At the PBEsol level, Ga3 Mn2 Ru1 in P4/mmm (remark: doubtful: it relaxed to a cell whose proportions differ from the given one's by over 8%) shows a density of electronic states g(E) within roughly 0.4 eV on either side of the Fermi level of 0.736 states/eV per atom and a maximum local spin moment of 2.070 μB. At the r²SCAN level, GaVO4 in C2/m shows a hole effective mass (harmonic mean over directions) of 2.140 mₑ. According to r²SCAN, Ga2 Nb1 V2 in P4/mbm (-1.6% uniaxial strain along [110]) has a density of electronic states g(E) within roughly 0.2 eV on either side of the Fermi level of 0.469 states/eV per atom, a strain-induced change in total energy of 3.017 meV per atom and a uniaxial stress (tension positive) of -4.082 GPa. At the r²SCAN level, chalcopyrite CdSnAs2 in I-42d (+2% uniaxial strain along [100]) shows a strain-induced change in total energy of 1.560 meV per atom and a uniaxial stress (tension positive) of 0.945 GPa. At the PET-OMAD-S (machine-learned potential) level, Cu2 Ge1 Hg1 S3 Se1 in Cm shows a G$_H$ of 24.31 GPa, a VRH-averaged elastic modulus E of 65.55 GPa, a Hill-averaged Poisson ratio of 0.348, a longitudinal wave velocity of the polycrystalline aggregate of 4.203 km s⁻¹, an isotropic aggregate V$_S$ of 2.028 km s⁻¹ and a Debye temperature from elastic constants of 249.2 K. At the LDA level, W2Mn3Co in R-3m (remark: doubtful: it includes the strain energy of another functional's geometry) shows a formation energy per atom of -0.1 eV/atom. At the HSE06 level, Ge2 I6 Sr1 in C2/m shows a theoretical bandgap energy of 2.9 eV. At the LDA+SOC level, Cl6 Ir1 K1 Mg1 in P312 shows an average electron effective mass of 3.86 mₑ. At the MACE-MPA-0 (machine-learned potential) level, Al1 B1 N2 in Pmma (remark: doubtful: it includes the strain energy of another functional's geometry) shows a formation energy per atom of -0.9 eV/atom. According to MACE-MPA-0 (machine-learned potential), Al2 Co1 Ru2 in R3m has a formation energy per atom of 0.0 eV/atom. According to LDA, lead(II) metasilicate in Pm$\bar{3}$m has a theoretical bandgap energy of 1.6 eV. According to HSE06+D3, C$_4$H$_8$N$_3$O$_4$As in P1 (remark: doubtful: two programs disagree under rVV10) has a cell length b of 6.425 Å. According to WC, Hf1 Mn2 Sb2 in I4/mmm has a magnetic moment per atom of 1.2 μB per atom. According to PBE0, Ba1 O3 Sr3 in Imm2 has a theoretical bandgap energy of 1.2 eV. At the r²SCAN level, Ba1 Cd1 Mn1 O4 in Fmm2 (remark: doubtful) shows a hole effective mass (harmonic mean over directions) of 1.343 mₑ. At the HSE06 level, WRuCu in I4mm (remark: doubtful: it includes the strain energy of another functional's geometry) shows a formation energy per atom of 0.2 eV/atom. According to r²SCAN, Cr3 Pb3 S1 Te5 in Cm has a density of electronic states g(E) within roughly 0.4 eV on either side of the Fermi level of 0.305 states/eV per atom, a near-E$_F$ spin polarization of 97.70 % and a maximum local spin moment of 3.998 μB. According to r²SCAN, CdSiO3 in P21/c has a cell volume per atom of 13 A^3/atom. Experimentally, CdSiO3 (P21/c) has a volume of 12.62 Å³/atom (293 K, diffraction). At the PBEsol+U level, potassium trifluoromanganate in I4/mcm (remark: not the ground state) shows a maximum local spin moment of 4.668 μB. Experimentally, KMnF3 (Pnma) has an ordered moment of 4.8 μB (for Mn, give or take 0.2, at 10 K, by neutron diffraction, on a powder). At the PBEsol level, Ca2 Co1 Cu1 O4 in Cmmm shows a density of electronic states g(E) within roughly 0.4 eV on either side of the Fermi level of 0.518 states/eV per atom, a near-E$_F$ spin polarization of -52.80 % and a maximum local spin moment of 2.217 μB. At the r²SCAN level, WNi4 in I4/m (+2.4% uniaxial strain along [110], other dimensions held) shows an average nearest-neighbour interatomic distance of 2.519 Å, a smallest first-neighbour distance of nickel of 2.518 Å and a largest Ni–ligand distance in the first coordination shell of 2.603 Å. According to PBEsol, ZnSnS in P21/m has a bulk modulus K of 43 GPa. At the HSE06 level, Al1 O6 Pb2 Ta1 in Fm$\bar{3}$m shows a theoretical lowest direct band-gap energy E$_{dir}$ of 3.773 eV. According to MACE-MPA-0 (machine-learned potential), Cu2 Ga2 Hg1 S5 in Cm (remark: without LO-TO splitting) has a highest Γ-point phonon frequency of 339 1/cm. At the r²SCAN level, La1 Ni2 Ru3 in P6/mmm shows a theoretical bandgap energy of 0.0 eV. According to r²SCAN, Al3 Ga3 Ir2 Rh4 in Pmmm (+2.4% uniaxial strain along [100], other dimensions held) (remark: doubtful: the average over energy may be far from the value at the Fermi level itself, and can even change the other way) has a density of electronic states g(E) within roughly 0.4 eV on either side of the Fermi level of 0.336 states/eV per atom. At the MS0 level, Ga2 Mg1 Rh2 Y1 in P$\bar{3}$m1 shows a formation energy per atom of -0.8 eV/atom. According to PBEsol, Cu1 Dy1 O1 Se1 in P4/nmm (-2.25% biaxial strain in the (100) plane) has a magnetic moment per atom of 1.2 μB per atom. At the SevenNet-l3i5 (machine-learned potential) level, Fe1 Rh6 Ta1 in P4/mmm shows a min. optical phonon freq. at Γ (imag. as negative) of 68.80 1/cm. According to HSE06, K1 N2 Nb1 in Fd$\bar{3}$m has a theoretical bandgap energy of 2.4 eV. At the MACE-MPA-0 (machine-learned potential) level, C4 Cr1 Mo2 W1 in Cm shows a bulk modulus K of 364 GPa. At the r²SCAN+D3(BJ)+SOC level, ReW3S7Te in P3m1 shows a maximum absolute site-resolved orbital moment m$_{orb}$ of 0.212 μB.